| Compound | Space group | System | Method | Result | measured |
|---|---|---|---|---|---|
| CuAlCr4S8 | F-43m | - | LDA | largest local spin magnetic moment μ_spin 3.006 μ_B | ordered moment = 2.2 μB (for Cr, 2 K, powder neutron diffraction) |
| NaCr3Ni2O8 | Cm | - | PBE+U | largest local spin magnetic moment μ_spin 2.960 μ_B | - |
| cesium manganese iodide (CsMnI3) | P63/mmc | +3% biaxial strain parallel to (0001) | r2SCAN | largest local spin magnetic moment μ_spin 4.466 μ_B; E_strain 5.910 meV/atom; direction-averaged in-plane stress σ_ip (positive for tension) 0.712 GPa | unstrained CsMnI3 (P63/mmc): ordered moment = 3.7 μB (for Mn, at a low temperature, by neutron scattering) |
| CaMn2Al9 | P6/mmm | - | PBE | largest local spin magnetic moment μ_spin 0.000 μ_B | - |
| GdFe6Ga2Al4 | Immm | - | PBE+U | largest local spin magnetic moment μ_spin 7.000 μ_B | - |
| Sr2ZrRuO6 | P4/mmm | pressurized to 10 GPa | PBE | largest local spin magnetic moment μ_spin 1.297 μ_B | - |
| YNiFeO4 | P-1 | - | PBE+U | largest local spin magnetic moment μ_spin 4.230 μ_B | - |
| Fe2AlO4 spinel | Fd-3m | +3.6% shear strain between [001] and [110] | PBE+U | largest local spin magnetic moment μ_spin 4.355 μ_B | - |